{"compound": "Sn2CGe", "space_group": "Cm", "method": "DFT (r2SCAN)", "mass density [g/cc]": 6.161, "⟨d_NN⟩ [angstrom]": 2.318, "a-axis lattice constant [angstrom]": 12.98, "b [angstrom]": 3.926, "unit-cell edge length c [angstrom]": 6.917, "∠(a, c) of the conventional cell [degrees]": 99.98}
{"compound": "HfTi3N4", "space_group": "Cmmm", "system": "+3% biaxial strain in the (100) plane", "method": "TPSS", "D(E) averaged from about 0.2 eV below to about 0.2 eV above E_F [states/eV per atom]": 0.434}
{"compound": "Sc2InAlO6", "space_group": "R3", "system": "+1% biaxial strain in the (0001) plane", "method": "DFT-PBE", "strain along the (0001) plane normal [%]": -0.804}
{"compound": "NaMo₆Se₈", "space_group": "R-3, No. 148", "measured": "volume = 20.66 Å³/atom (300 K, diffraction)", "method": "r²SCAN+rVV10", "mean atomic volume [A^3/atom]": 20.9}
{"compound": "InGaAlAs3", "space_group": "P3m1", "method": "PET-OMat-S (machine-learned potential)", "elastic stiffness coefficient c44 [GPa]": 27.50, "ν_H": 0.265, "empirically predicted hardness H_V [GPa]": 4.806, "v_L (polycrystal) [km/s]": 4.596, "transverse acoustic velocity v_T in polycrystalline form [km/s]": 2.598, "Debye characteristic temperature from elastic data [K]": 291.8}
{"compound": "MnSe", "space_group": "R-3m, No. 166", "system": "+1.5% biaxial strain parallel to (0001)", "measured": "unstrained MnSe (cubic, Fm-3m): density = 5.45 g/cm³ (298 K)", "method": "DFT-PBEsol", "a-axis lattice constant [angstrom]": 3.810, "unit-cell edge length c [angstrom]": 9.022, "mass density [g/cc]": 5.881, "⟨d_NN⟩ [angstrom]": 2.665, "shortest center-to-vertex distance in the Se coordination polyhedron [angstrom]": 2.665, "distance from Se to its farthest first-shell neighbor [angstrom]": 2.665}
{"compound": "Ta₂NbN₃", "space_group": "P-62m, No. 189", "method": "DFT (LDA)", "D(E) averaged from about 0.2 eV below to about 0.2 eV above E_F [states/eV per atom]": 0.127}
{"compound": "In₂CoF₄", "space_group": "I4/mmm, No. 139", "method": "r²SCAN+rVV10", "highest spin moment of any atom [μB]": 2.601}